1. Ni5AuIn2 in I4/mmm: PBEsol magnetic moment per atom 0.05 Bohr magnetons per atom
2. Hg2CuTi-type Mn2CoGe, biaxially strained by -0.75% in the (001) plane: LDA magnetic moment per atom 0.75 Bohr magnetons per atom [expt.: unstrained Mn2CoGe (F-43m): saturation moment per atom = 0.7475 μB (polycrystal, 5 K, SQUID)]
3. BaScRhO6 in P-31c, biaxially strained by -2% in the (0001) plane: PBEsol magnetic moment per atom 0.10 Bohr magnetons per atom
4. Co3CuInSb in P3m1: vdW-DF-cx magnetic moment per atom 0.18 Bohr magnetons per atom